First-principles data

We ran PBEsol on La₂NiGaSi₂ (space group Imm2) and found that its ΔEf is -0.8 eV per atom.
We ran PET-OMAD-S (machine-learned potential) on Rh₄Cu₅ (space group I4/mmm) and found that its ΔEf is 0.1 eV per atom.
When PbCd₂Se₃ (space group C2/c) is calculated with MACE-MPA-0 (machine-learned potential), the ΔEf is -0.5 eV per atom.
We ran rev-vdW-DF2 on Hf₃Zr₃MnSn₂ (space group P6̄2m) (remark: doubtful: it includes the strain energy of another functional's geometry) and found that its ΔEf is -0.4 eV per atom.
When FePd₃ (space group I4/mmm) is calculated with PBEsol, the ΔEf is -0.1 eV per atom. Experiment gives FePd3 (Pm-3m) a formation enthalpy of -63.99 kJ/mol, or -0.1658 eV/atom (high-temperature direct synthesis calorimetry).
We ran PET-MAD-S 1.6 (machine-learned potential) on a two-dimensional (2D) nanosheet of HfSbS₄ (space group C2/m) (number of layers: 1) (remark: doubtful: it includes the strain energy of another functional's geometry) and found that its ΔEf is -1.0 eV per atom.
We ran MS-B86bl on Ti₂Ru (space group Cmcm) (remark: doubtful: it includes the strain energy of another functional's geometry) and found that its ΔEf is -0.6 eV per atom.
We ran LDA on IrPtNi₂Si₄ (space group Pm) (remark: doubtful: it includes the strain energy of another functional's geometry) and found that its ΔEf is -0.7 eV per atom.
We ran vdW-DF3-opt1 on Y₃Ge₂Si₂ (space group C2/m) (remark: doubtful: it includes the strain energy of another functional's geometry) and found that its ΔEf is -0.8 eV per atom.
When CuAg₃Cd₂Si₂Te₈ (space group C2) is calculated with PBEsol, the ΔEf is -0.1 eV per atom.
When Ga₅Al₃Se₇S (space group P3m1) is calculated with PET-OMat-S+D3(BJ) (machine-learned potential), the ΔEf is -0.6 eV per atom.
We ran SG4 on Ag₁₂In₃Au (space group Fmm2) (remark: doubtful: it includes the strain energy of another functional's geometry) and found that its ΔEf is -0.1 eV per atom.
We ran PET-OMat-S (machine-learned potential) on Ta₂W₃Mo₂ (space group R3̄m) and found that its ΔEf is -0.1 eV per atom.
We ran r2SCAN on K₂MgSnTe₄ (space group I4̄2m) and found that its ΔEf is -0.9 eV per atom.
We ran r2SCAN on TaNbCrFe (space group P4mm) and found that its ΔEf is 0.0 eV per atom.
We ran PET-OMAD-S (machine-learned potential) on TaSn₂S₃Te₂Se (space group Cm) (remark: doubtful: it includes the strain energy of another functional's geometry) and found that its ΔEf is -0.4 eV per atom.